Crystal, Space group, Method, Remark, Result, experiment
α-aluminium oxide, -, rigid-ion Morse (force field), -, elastic constant C44 113.8 GPa; Hill-averaged Poisson ratio 0.289; longitudinal acoustic velocity (polycrystalline average) 10.58 km/s; v_t (polycrystal) 5.761 km/s; Debye temperature (elastic) 943.6 K, "C44 = 147.4 GPa (single crystal, 300 K), Poisson's ratio = 0.23 (α), longitudinal speed of sound = 10.8 km/s (α-corundum structure, polycrystal, bulk density 3.987 g/cm3), transverse speed of sound = 6.373 km/s (corundum, polycrystal, 298 K, ultrasonic interferometry), Debye temperature = 980 K (sapphire, single crystal, approximate value)"
InCu3O2, #166, SevenNet-l3i5 (machine-learned potential), -, elastic constant C44 10.07 GPa; Hill-averaged Poisson ratio 0.404; longitudinal acoustic velocity (polycrystalline average) 3.352 km/s; v_t (polycrystal) 1.347 km/s; Debye temperature (elastic) 182.3 K, -
Cd5S3Te2, I-4m2, PET-OMat-S (machine-learned potential), -, elastic constant C44 21.16 GPa, -
Sn2GeSi, #156, MACE-MPA-0 (machine-learned potential), -, elastic constant C44 15.39 GPa, -
Al3InGa4As8, #156, PET-MAD-S 1.6 (machine-learned potential), -, elastic constant C44 30.64 GPa; largest normal-mode wavenumber at the simulation cell's Brillouin-zone center 355.4 cm-1; ΔH_mix relative to InGaAs2 (P3m1) and AlGaAs2 (P3m1) 1.152 meV per atom, -
TaNbCN, #156, PET-OMAD-S (machine-learned potential), -, elastic constant C44 152.5 GPa; Hill-averaged Poisson ratio 0.263; longitudinal acoustic velocity (polycrystalline average) 6.771 km/s; v_t (polycrystal) 3.838 km/s; Debye temperature (elastic) 577.4 K, -
SnSi5C6, P3m1, PET-MAD-S 1.6 (machine-learned potential), -, elastic constant C44 127.2 GPa, -
InGaAlN3, #156, PET-OMat-S (machine-learned potential), -, elastic constant C44 73.80 GPa; Hill-averaged Poisson ratio 0.260; Vickers hardness predicted by an empirical model 13.15 GPa; longitudinal acoustic velocity (polycrystalline average) 6.986 km/s; v_t (polycrystal) 3.978 km/s; Debye temperature (elastic) 563.5 K, -
ScGa2AlO6, #146, SevenNet-l3i5 (machine-learned potential), -, elastic constant C44 75.76 GPa; largest normal-mode wavenumber at the simulation cell's Brillouin-zone center 660.9 cm-1; Hill-averaged Poisson ratio 0.307; longitudinal acoustic velocity (polycrystalline average) 7.790 km/s; v_t (polycrystal) 4.109 km/s; Debye temperature (elastic) 630.2 K, -
YLuAl2O6, #146, MACE-MPA-0 (machine-learned potential), -, elastic constant C44 74.05 GPa; largest normal-mode wavenumber at the simulation cell's Brillouin-zone center 679.6 cm-1; Hill-averaged Poisson ratio 0.303; longitudinal acoustic velocity (polycrystalline average) 6.894 km/s; v_t (polycrystal) 3.663 km/s; Debye temperature (elastic) 541.7 K, -
MnBi2Se2Te2, R-3m, MACE-MPA-0+D3(BJ) (machine-learned potential), -, elastic constant C44 24.97 GPa, -
PbCdSSe, #160, PET-MAD-S 1.6 (machine-learned potential), -, elastic constant C44 7.60 GPa, -
HfZr2Ti2N5, #160, SevenNet-l3i5 (machine-learned potential), -, elastic constant C44 155.9 GPa; Hill-averaged Poisson ratio 0.284, -
GaVC2, P63mc, PET-MAD-S 1.6 (machine-learned potential), -, elastic constant C44 59.92 GPa; Hill-averaged Poisson ratio 0.320; longitudinal acoustic velocity (polycrystalline average) 7.280 km/s; v_t (polycrystal) 3.744 km/s; Debye temperature (elastic) 545.7 K, -
BaFe2PAs, #107, PET-OMat-S (machine-learned potential), -, elastic constant C44 39.83 GPa; Hill-averaged Poisson ratio 0.264; longitudinal acoustic velocity (polycrystalline average) 4.741 km/s; v_t (polycrystal) 2.683 km/s; Debye temperature (elastic) 331.9 K, -
Sn2S3Te, #166, DFT (PBEsol), -, elastic constant C44 21.17 GPa; Hill-averaged Poisson ratio 0.277; longitudinal acoustic velocity (polycrystalline average) 3.567 km/s; v_t (polycrystal) 1.982 km/s; Debye temperature (elastic) 223.3 K, -
HfZr3N4, #164, PET-OMAD-S (machine-learned potential), -, elastic constant C44 140.1 GPa; Hill-averaged Poisson ratio 0.236, -
NbWCr2N2, P4mm, MACE-MPA-0 (machine-learned potential), -, elastic constant C44 76.58 GPa; Hill-averaged Poisson ratio 0.327; longitudinal acoustic velocity (polycrystalline average) 6.051 km/s; v_t (polycrystal) 3.071 km/s; Debye temperature (elastic) 460.1 K, -
TiTaC, #156, PET-OMat-S (machine-learned potential), doubtful: the cell is unstable against strain in DFT, elastic constant C44 53.43 GPa; Hill-averaged Poisson ratio 0.302; longitudinal acoustic velocity (polycrystalline average) 5.461 km/s; v_t (polycrystal) 2.909 km/s; Debye temperature (elastic) 405.9 K, -
Cd2In3AlO8, #166, MACE-MPA-0 (machine-learned potential), -, elastic constant C44 45.16 GPa; largest normal-mode wavenumber at the simulation cell's Brillouin-zone center 597.7 cm-1, -
InGa3O6, #146, DFT (r2SCAN), -, elastic constant C44 77.20 GPa; Hill-averaged Poisson ratio 0.315; longitudinal acoustic velocity (polycrystalline average) 7.005 km/s; v_t (polycrystal) 3.640 km/s; Debye temperature (elastic) 556.6 K, -
Zr3Si3N8, #146, PET-OMAD-S (machine-learned potential), -, elastic constant C44 73.22 GPa; Hill-averaged Poisson ratio 0.294; longitudinal acoustic velocity (polycrystalline average) 7.385 km/s; v_t (polycrystal) 3.990 km/s; Debye temperature (elastic) 585.7 K, -
Sr2F3Cl, #160, PET-MAD-S 1.6 (machine-learned potential), -, elastic constant C44 15.50 GPa, -
ZnSiN2, P3m1, r2SCAN+D3(BJ)-ATM, -, elastic constant C44 78.38 GPa, -